LAK gives Nb2B (I4/mcm) a calculated bandgap energy of 0.00 eV.
MACE-MPA-0 (machine-learned potential) predicts that a sheet of TlI (+4.5% biaxial strain in its plane) has an E(ε) − E(0) of 17.67 meV atom⁻¹ and an average in-plane stress σ_2D (+ tensile, − compressive) of 0.868 N/m.
GFN1-xTB (tight binding) predicts that Si₂GeSn (Pmm2) (+1% axial strain in the [001] direction) has a volume per atom of 24.7 A^3/atom.
DFT-PBE predicts that Ga₄PAs₃ (R3m) ((0001) biaxial strain, ε = +1%) has a volume per atom of 23.4 A^3/atom.
PBE+D3(BJ) gives B₂NP (Cmm2) (at 2 GPa) a volume per atom of 11.8 A^3/atom.
DFT-PBE gives In₂GaAlSe₆ (R3) a shear modulus (VRH average) of 19.53 GPa, an isotropic Young's modulus in the Voigt–Reuss–Hill (VRH) scheme of 52.95 GPa, a C11 of 98.91 GPa, a C12 of 55.07 GPa, a C13 of 36.48 GPa and a C33 of 97.85 GPa.
PBEsol+D3(BJ) predicts that AlB₃N₂P₂ (Pmm2) has a m_h* (harmonic average over directions) of 0.338 m0.
GFN1-xTB (tight binding) predicts that Ag₂ClI (P4mm) (remark: doubtful: it relaxed to a cell whose proportions differ from the given one's by over 8%; without LO-TO splitting) has a highest Γ-point phonon frequency of 187 cm^-1.
PBE+D3(BJ) gives Ga₅Al₃S₈ (P3m1) a calculated density of 3.334 g/cm3, a ⟨d_NN⟩ of 2.329 angstrom, an a of 3.571 angstrom, a c-axis lattice parameter of 30.95 angstrom and a mean S-site bond distance (CN = 3) of 2.329 angstrom.
DFT-HSE06 gives ScIn₂GaN₄ (Cm) a calculated minimum direct energy gap of 2.096 eV.
DFT-PBE predicts that SnSiO₄ (Cmmm) (uniaxially strained by +1% along [001], zero transverse strain) has a minimum optical phonon frequency ω_min at the Γ point (imaginary modes negative) of 149.0 cm^-1 and an average high-frequency dielectric constant of 4.218.
BLYP gives RbCa2AsSe (I-4m2) a m_e* of 0.28 m0.
DFT (LDA) predicts that CaZrO₃ (P3m1) ((0001) biaxial strain, ε = -1%) (remark: without LO-TO splitting) has a highest Γ-point phonon frequency of 628 cm^-1.
DFT-PBE gives InBPSb (R3m) a volume per atom of 22.3 A^3/atom.
AM05 gives BaAl2TiO6 (P4/mmm) (at 1.5 GPa) a volume per atom of 10.2 A^3/atom.
DFT-PBEsol gives Ba₃MgSn₄O₁₂ (Pmm2) a m_e* of 0.29 m0.
PET-MAD-S 1.6 (machine-learned potential) gives Al₂NP (P-4m2) a volume per atom of 14.7 A^3/atom.
PET-MAD-S 1.6 (machine-learned potential) gives AgCu3Ni2Sn2 (Amm2) (-3% biaxial strain in the (010) plane) a volume per atom of 14.2 A^3/atom.
DFT-PBEsol gives GaAl₃P₃As (R3m) (+2% axial strain in the [0001] direction) a m_h* (harmonic average over directions) of 0.292 m0, an E(ε) − E(0) of 3.662 meV atom⁻¹ and an applied uniaxial stress (σ > 0 for tension) of 2.852 GPa.
DFT (LDA) predicts that ZrTiSi₂ (Cmmm) has a minimum optical phonon frequency ω_min at the Γ point (imaginary modes negative) of 71.90 cm^-1.
DFT-r2SCAN predicts that TeMoO₆ (P4/mmm) (at 7.5 GPa) has a calculated bandgap energy of 0.17 eV.
PBE+U gives Na₅CoSO₂ (P4/mmm) ((001) biaxial strain, ε_∥ = -1.5%, ε_⊥ = 0) a largest local spin magnetic moment μ_spin of 1.922 Bohr magnetons.
DFT-r2SCAN predicts that InGaSiO₄ (C2/m) has a volume per atom of 14.5 A^3/atom.
SCC-DFTB (tight binding) predicts that 2H-Si has a volume per atom of 20.4 A^3/atom. As measured, Si (Fd-3m) has a volume of 20.02 Å³/atom (298 K, diffraction).